TiMoN2 (space group P-6m2, No. 187) (lattice fixed to that of ZrMoN2) was studied in RPBE, where its density of states within about 0.2 eV of the Fermi level equals 0.672 states/eV per atom and its mean Fermi velocity equals 1.968 10⁵ m/s.
Within MACE-MPA-0 (machine-learned potential), HfNb3Se8 (space group Cmmm, No. 65) is found to have a volume of 25 Å³/atom.
Within DFT-PBE, ordered CdSnSTe0.5Se0.5 (space group Pmm2, No. 25) (lattice fixed to that of Pb2Sn2S2TeSe) is found to have a mean distance to the nearest neighbour of 2.822 Å and a mean distance from the Cd site to its 6 nearest neighbours of 3.130 Å.
Within DFT-PBEsol, MgZr2N3Cl (space group P4/mmm, No. 123) is found to have a lowest optical phonon at the zone centre (negative if imaginary) of 65.07 cm⁻¹.
Within PET-MAD-S 1.6 (machine-learned potential), Ga6PAs2Sb3 (space group Pm, No. 6) (lattice fixed to that of In6PAs2Sb3) is found to have a shear modulus (Hill average) of 26.81 GPa and a Young's modulus (Hill average) of 58.34 GPa.
A 2D form of ZrMoS4 (biaxial strain ε_∥ = +2.4%) was studied in DFT-PBE, where its electron affinity equals 6.2 eV.
Ni9GaAl2 (space group P4/mmm) (+3% uniaxial strain along [100]) was studied in DFT (LDA), where its lattice constant c equals 10.35 Å, its density equals 8.457 g/cm³, its mean distance to the nearest neighbour equals 2.437 Å, its shortest distance from Ga to its first shell of neighbours equals 2.438 Å, its longest distance from Ga to its first shell of neighbours equals 2.492 Å and its mean transverse strain equals -1.135 %.
Ta4AlTe4Se4 (space group F-43m, No. 216) was studied in DFT (LDA) (remark: doubtful), where its density of states within about 0.4 eV of the Fermi level equals 0.417 states/eV per atom.
Sr2SnS4 (space group Ama2, No. 40) was studied in DFT-PBE, where its volume equals 28 Å³/atom. Experiment gives it a volume of 26.61 Å³/atom (diffraction).
Within DFT-PBE, a 2D form of WReO6 (lattice fixed to that of WMoO6) (remark: doubtful) is found to have a work function of 6.7 eV.
PbSiGe2 (space group R3m, No. 160) was studied in DFT-PBEsol (remark: doubtful: it includes the strain energy of another functional's geometry), where its energy of formation equals 0.2 eV/atom.
wurtzite AlSb (space group P6_3mc, No. 186) was studied in GW (G0W0 from PBE), where its theoretical smallest direct gap equals 1.645 eV. As measured, AlSb (F-43m) has a smallest direct gap of 2.22 eV (single crystal, 300 K, p-type, electroreflectance).
ordered Sn0.5Ge0.5O2 (space group P2_1/c, No. 14) (biaxially strained by +1.6% in the (001) plane) was studied in DFT-PBE (remark: without LO-TO splitting), where its top optical phonon equals 627 cm-1.
rock-salt SiC (space group Fm-3m) (+3% biaxial strain in the (001) plane) was studied in DFT-PBEsol, where its density equals 3.903 g/cm³, its mean distance to the nearest neighbour equals 1.973 Å, its shortest distance from Si to its first shell of neighbours equals 1.973 Å, its longest distance from Si to its first shell of neighbours equals 2.079 Å and its strain normal to the (001) plane equals -2.234 %. In the lab, unstrained SiC (P63mc) shows a density of 3.217 g/cm³ (green abrasive grain, 99.5% SiC).
Within hybrid DFT (HSE06), CdZnTe2 (space group P3m1) (-1.6% biaxial strain in the (0001) plane) is found to have a theoretical band gap of 1.5 eV.
Within DFT-PBEsol, ordered Ge1.5Si1.5N4 (space group P-6, No. 174) (biaxially strained by -2.25% in the (0001) plane) is found to have a strain normal to the (0001) plane of 1.095 %.